DFT results

compound, space group, system, method, remark, result, experiment
BiFe2LaO6, "R-3, rhombohedral", -, PBEsol, not the ground state, maximum local spin moment 3.866 μB, -
OsHBr2Cl4, C2/m, -1% biaxial strain in the (100) plane, HSE06+D3, -, maximum local spin moment 2.087 μB; energy difference ΔE with respect to the unstrained lattice 0.521 meV/atom; mean in-plane normal stress in the tension-positive convention -0.223 GPa, -
CoLi4S7Sn2, "C2, monoclinic", -, r2SCAN, -, maximum local spin moment 2.418 μB, -
Cl4CoCu2, "I-42m, tetragonal", -, PBEsol, -, maximum local spin moment 2.212 μB; reciprocal of the direction-averaged inverse hole effective mass 1.751 mₑ, -
BiFeO3 (bismuth ferrite), "R-3c, rhombohedral", -, rSCAN, -, maximum local spin moment 4.146 μB, "BiFeO3 (perovskite, R3c): ordered moment = 3.7 μB (for Fe, neutron diffraction)"
F6SrV, "R-3m, rhombohedral", on the lattice of BaVF6, HSE06, -, maximum local spin moment 0.959 μB, -
MnO4Rb3, "I-42m, tetragonal", at 1 GPa, PBEsol, -, maximum local spin moment 1.392 μB, -
MnNb2O6 (manganese niobate), "P4_2/mnm, tetragonal", -, TASK, -, maximum local spin moment 4.576 μB, -
ordered CrBr3.5Cl0.5, "Cm, monoclinic", on the lattice of Mo2Br7Cl, PBE0-1/3, -, maximum local spin moment 2.940 μB, -
CrH6Na3, "C2/m, monoclinic", -, PBEsol+SOC, -, maximum local spin moment 2.824 μB; maximum absolute m_orb over all atomic sites 0.015 μB, -
CrLiTe2, "P-3m1, trigonal", spins 120° spiral, LDA+U, -, maximum local spin moment 3.487 μB; E − E(FM start) -8.306 meV per Cr atom, "CrLiTe2 (P-3m1): ordered moment = 3.09 μB (for Cr, 1.8 K, neutron powder diffraction)"
F6NiRh, "P-3, trigonal", -, PBEsol, -, maximum local spin moment 1.569 μB; energy per atom referenced to the R-3 atomic arrangement 19.43 meV/atom, -
Ag2MnWO6, R3, -, LDA+U, -, maximum local spin moment 3.067 μB, -
Cl4FePd, "I-4, tetragonal", spins 90° spiral, PBEsol, -, maximum local spin moment 3.426 μB; energy relative to the FM-initialized state 28.32 meV per Fe atom, -
F5NiRb2, "P4/mmm, tetragonal", spins alternating (110) planes, HSE06, -, maximum local spin moment 0.930 μB, -
KMnCl3 (potassium manganese chloride), "Pm-3m, cubic", -1% biaxial strain in the (111) plane, PBEsol, -, maximum local spin moment 4.147 μB; energy difference ΔE with respect to the unstrained lattice 1.405 meV/atom; mean in-plane normal stress in the tension-positive convention -0.649 GPa, "unstrained KMnCl3 (α, Pnma): ordered moment = 4.6 μB (for Mn)"
CrN5Ti2Zr2, "Cm, monoclinic", spins 120° spiral, PBEsol, -, maximum local spin moment 1.845 μB; E − E(FM start) 129.8 meV per Cr atom; density of electronic states g(E) within roughly 0.4 eV on either side of the Fermi level 0.421 states/eV per atom, -
La2NiO6Pt, "C2/m, monoclinic", spins up-up-down, HSE06, -, maximum local spin moment 1.677 μB, -
UO2Br, Cmcm, -, optB86b-vdW+U, -, maximum local spin moment 1.080 μB, -
Au2V, "Cmcm, orthorhombic", +3.6% biaxial strain in the (010) plane, r2SCAN, doubtful: the result may have an error that comes from the set-up or the analysis, maximum local spin moment 2.363 μB, -
Cl6GeKV, "C2, monoclinic", spins up-down-up-down, r2SCAN, -, maximum local spin moment 2.033 μB; energy relative to the ferromagnetically initialized solution 83.46 meV per V atom, -
L12 Fe3Pt, -, +4.5% uniaxial strain along [110], r²SCAN+SOC, -, maximum local spin moment 3.078 μB; maximum absolute m_orb over all atomic sites 0.096 μB, "unstrained Fe3Pt (Cu3Au type, Pm-3m): ordered moment = 2.7 μB (for Fe, 4.2 K, atomically ordered)"
CoK5O2Se, "P4/mmm, tetragonal", -, DD-r²SCANH, -, maximum local spin moment 1.966 μB, -
CdMnTe2, "R3m, rhombohedral", -, rSCAN, not the ground state, maximum local spin moment 4.436 μB, -
inverse Heusler Mn2CoAl, F-43m, -, HSE12, doubtful, maximum local spin moment 3.879 μB, -
MnS6F2, C2/m, spins alternating (010) planes, DD-r²SCANH, -, maximum local spin moment 4.621 μB, -
AgTlMnTe2, F222, -, GAM, -, maximum local spin moment 4.165 μB, -
cubic perovskite O3SrV, -, +1% uniaxial strain along [110], PBEsol, doubtful, maximum local spin moment 0.255 μB, -
Cl6CrInSn, "P3, trigonal", +4.5% shear strain between [1-100] and [11-20], vdW-DF-cx, -, maximum local spin moment 2.776 μB, -
Br4Cl2Rb2V, "I4/mmm, tetragonal", spins parallel, HSE06, -, maximum local spin moment 1.049 μB, -
Cs2I6LiV, "P-3m1, trigonal", +1% uniaxial strain along [0001], HSE06, -, maximum local spin moment 1.990 μB, -
Cu2MnSiS3Se, Cm, at 7.5 GPa, rSCAN, -, maximum local spin moment 4.291 μB, -